DFT results

rhombohedral TiCoPd3Si10 in R3m by PET-OMat-S (machine-learned potential) (remark: without LO-TO splitting) → highest phonon wavenumber at q = 0 (without LO–TO splitting) 384 cm⁻¹
Al2PAs in R3m, at 1 GPa by GGA-PBE → volume change -1.296 %
orthorhombic SnWO5 in Pmn21 by vdW-DF2 → electron effective mass m* 0.76 m_0
rhombohedral Na2HCl in R-3m, -0.8% biaxial strain parallel to (0001) by GGA-PBEsol → theoretical bandgap energy 3.91 eV
monoclinic La2CdVO6 in P21/c by PBE+U → net magnetic moment μ 0.10 Bohr magnetons per atom
GeBi2Sb2Te7 in P-3m1, +0.5% biaxial strain in the (0001) plane by rev-vdW-DF2 → theoretical smallest valence-to-conduction band gap at the same k-point 0.222 eV
trigonal BAlAsSb in P3m1 by DFT-LDA → ΔE_f 0.35 eV per atom
monoclinic InGaAl2N4 in Pm, applied [001]–[010] shear of +1.5% by PET-OMat-S (machine-learned potential) → energy difference ΔE with respect to the unstrained lattice 0.781 meV per atom, stress in shear 1.394 GPa
1T-SnSe2 in P-3m1 by optB88-vdW (remark: without LO-TO splitting) → highest phonon wavenumber at q = 0 (without LO–TO splitting) 226 cm⁻¹
cubic LiCuTi4S8 in F-43m by GGA-PBE → mean atomic volume 18.3 Å^3/atom
trigonal CdHgZnSe3 in P3m1 by PW91 → theoretical bandgap energy 0.00 eV
Fe in I4/mmm, -1.6% uniaxial strain along [100] by GGA-PBE → DOS within ~0.4 eV of E_F 1.238 states/eV per atom, largest local magnetic moment (spin contribution) 1.564 μ_B, energy difference ΔE with respect to the unstrained lattice 4.595 meV per atom, uniaxial normal stress (compression negative) -8.750 GPa; vs measured: unstrained Fe (fcc, Fm-3m): ordered moment = 0.7 μB (for Fe, metastable fcc phase)
tetragonal Mg2Co3Cu3C2 in P-4m2, at 2.5 GPa by GGA-PBEsol → mean atomic volume 10.9 Å^3/atom
chalcopyrite magnesium silicon arsenide by GGA-PBE → ρ 3.486 g/cc, mean NN distance 2.449 Å, a-axis lattice constant 5.967 Å, lattice parameter c 10.82 Å, mean distance between the magnesium site and the 4 closest atoms 2.638 Å; vs measured: a = 5.908, c = 10.6 Å
orthorhombic MgCdZn2O4 in Pmm2, -2% biaxial strain parallel to (100) by r²SCAN → electron effective mass m* 0.22 m_0
spinel cadmium gallium oxide by GGA-PBEsol → mean atomic volume 11.5 Å^3/atom